First-principles data

With HSE06+D3, we obtain for scheelite-type barium molybdate(VI) a K_0 of 66 GPa. Experiment gives it a bulk modulus of 56 GPa (scheelite, high-pressure synchrotron powder X-ray diffraction).
With vdW-DF-cx, we obtain for monoclinic tetraboron carbide (B4C) (Cm, monoclinic) a K_0 of 238 GPa. In the lab, B4C (R-3m) shows a bulk modulus of 234.9 GPa (ceramic, 298 K, ultrasonic).
Calculations on cubic elemental lead (Pb) (Fm-3m, cubic) with RPBE yield a K_0 of 35 GPa. In experiments on it, the bulk modulus is 41 GPa (approximate value).
With GGA-PBEsol, we obtain for L12 NbRh3 a K_0 of 283 GPa.
With HSEsol, we obtain for tetragonal zircon bismuth vanadium tetraoxide a K_0 of 133 GPa. Experimentally, BiVO4 (C2/c) has a bulk modulus of 150 GPa.
Calculations on hcp elemental cadmium with LDA, Reuss's bound, as under hydrostatic pressure yield a K_0 of 62 GPa. In the lab, it shows a bulk modulus of 45 GPa.
Calculations on CsTi3Bi5 (P6/mmm) with RPBE yield a K_0 of 19 GPa.
Calculations on rhombohedral bismuth iron oxide (R3c, rhombohedral) with PBE+U yield a K_0 of 99 GPa. As measured, it has a bulk modulus of 100 GPa (powder, synchrotron XRD in a diamond anvil cell at room temperature).
Calculations on monoclinic calcium gadolinium oxoborate (Ca4GdO(BO3)3) (Cm, monoclinic) with optB86b-vdW yield a K_0 of 104 GPa.
Calculations on alpha-BeH2 (Ibam) with B3LYP yield a K_0 of 22 GPa.
Calculations on cubic uranous oxide with r²SCAN+D3 yield a K_0 of 203 GPa. When it is measured, the bulk modulus is 210 GPa (298 K, isothermal).
With optB88-vdW, Reuss's bound, as under hydrostatic pressure, we obtain for Ca2N (R-3m) a K_0 of 35 GPa. Measurements on Ca2N (R-3m) find a bulk modulus of 45 GPa (synchrotron powder XRD in a diamond-anvil cell at room temperature).
With vdW-DF-cx, we obtain for rock-salt YSb (Fm-3m) a K_0 of 66 GPa. Experiment gives it a bulk modulus of 58 GPa (synchrotron powder X-ray diffraction under pressure).
Calculations on cubic potassium metaniobate with rVV10 yield a K_0 of 177 GPa. Experiment gives KNbO3 (Amm2) a bulk modulus of 142 GPa (high-pressure X-ray diffraction).
With AFQMC, under hydrostatic pressure, we obtain for orthorhombic barium magnesium tetrafluoride (BaMgF4) (Cmc2_1, orthorhombic) (geometry optimized with r2SCAN) (remark: in a supercell of 12 atoms, carried to the infinite crystal by the RPA) a K_0 of 57 GPa. In experiments on it, the bulk modulus is 60.65 GPa (orthorhombic, 293 K, adiabatic, Hill average of measured single-crystal constants, ultrasonic pulse).
With GGA-PBEsol, we obtain for calcite CaCO3 (R-3c) a K_0 of 81 GPa. Experimentally, it has a bulk modulus of 74.7 GPa (adiabatic).